First-principles data

Calculations on Ni3Pt4Sn (I4/mmm, no. 139) with SevenNet-0 (machine-learned potential) yield a G_Hill of 53.12 GPa, an E_Hill of 146.3 GPa, a C11 of 253.3 GPa, a C12 of 164.3 GPa, a C13 of 177.5 GPa and a C33 of 241.6 GPa.

With PET-MAD-S 1.6 (machine-learned potential), we obtain for In2PtSc (Cmcm, no. 63) a G_Hill of 25.11 GPa, an E_Hill of 69.04 GPa, a VRH Poisson's ratio of 0.375, a longitudinal acoustic velocity (polycrystalline average) of 3.651 km/s, an isotropic aggregate VS of 1.633 km/s and a Debye temperature from elastic constants of 199.7 K.

Calculations on chalcopyrite copper indium diselenide with DFT-LDA yield a G_Hill of 24.36 GPa, an E_Hill of 65.33 GPa, a C11 of 87.68 GPa, a C12 of 58.50 GPa, a C13 of 58.75 GPa and a C33 of 87.96 GPa. As measured, it has a shear modulus of 21.81 GPa (polycrystal, 295 K, from pulse-echo speeds of sound) and a Young's modulus of 68.8 GPa (chalcopyrite, ultrasound).

Calculations on CuGe2Ni3Si2Sr4 (Fmm2, no. 42) with MACE-MPA-0 (machine-learned potential) yield a G_Hill of 18.58 GPa, an E_Hill of 45.65 GPa, an ω_max(Γ) of the simulation cell of 294.3 cm⁻¹, a VRH Poisson's ratio of 0.229, a longitudinal acoustic velocity (polycrystalline average) of 3.362 km/s and an isotropic aggregate VS of 1.994 km/s.

With SevenNet-l3i5 (machine-learned potential), we obtain for Bi2GaHf6 (P-62m, no. 189) (remark: doubtful: it relaxed to a cell whose proportions differ from the given one's by over 8%) a G_Hill of 30.01 GPa, an E_Hill of 81.53 GPa, a C11 of 143.3 GPa, a C12 of 85.33 GPa, a C13 of 84.32 GPa and a C33 of 95.85 GPa.

Calculations on KO4S (P-1, no. 2) with MACE-MPA-0 (machine-learned potential) (remark: doubtful: it relaxed to a cell whose proportions differ from the given one's by over 8%) yield a G_Hill of 7.18 GPa, an E_Hill of 18.58 GPa, a VRH Poisson's ratio of 0.293, a longitudinal acoustic velocity (polycrystalline average) of 3.310 km/s, an isotropic aggregate VS of 1.790 km/s and a Debye temperature from elastic constants of 232.7 K.

With EAM (force field), we obtain for Al3CuTi2 (P6_3/mmc, no. 194) (remark: doubtful: it relaxed to a cell whose proportions differ from the given one's by over 8%) a G_Hill of 21.50 GPa, an E_Hill of 58.60 GPa, a C11 of 101.6 GPa, a C12 of 52.31 GPa, a C13 of 57.78 GPa and a C33 of 100.5 GPa.

With DFT (PBEsol), we obtain for HgSTeZn (P-4m2, no. 115) a G_Hill of 12.51 GPa, an E_Hill of 34.88 GPa, a C11 of 85.13 GPa, a C12 of 32.31 GPa and a C13 of 46.70 GPa.

Calculations on FeH3Na (P6_3/mmc, no. 194) with PET-OMat-S (machine-learned potential) yield a G_Hill of 16.80 GPa, an E_Hill of 43.15 GPa, a C11 of 46.22 GPa, a C12 of 17.91 GPa, a C13 of -2.13 GPa and a C33 of 230.1 GPa.

With DFT (PBEsol), we obtain for CaZnSbH (R3m) a G_Hill of 33.67 GPa, an E_Hill of 81.44 GPa, a C11 of 93.24 GPa, a C12 of 31.10 GPa and a C13 of 16.45 GPa.

Calculations on Al5As4Sb (Imm2, no. 44) with DFT (PBEsol) yield a G_Hill of 36.78 GPa, an E_Hill of 93.42 GPa, a VRH Poisson's ratio of 0.270, a Vickers hardness (empirical model) of 5.554 GPa, a longitudinal acoustic velocity (polycrystalline average) of 5.516 km/s and an isotropic aggregate VS of 3.097 km/s.

With EAM (force field), we obtain for Ag3AuCu4Pt6 (P1, no. 1) a G_Hill of 55.38 GPa, an E_Hill of 152.0 GPa, an ω_max(Γ) of the simulation cell of 216.5 cm⁻¹, a Pt3Ag2Cu2–Pt3Au2Cu2 mixing energy (C2/m endmembers as reference) of -4.156 meV atom⁻¹, a VRH Poisson's ratio of 0.372 and a longitudinal acoustic velocity (polycrystalline average) of 4.090 km/s.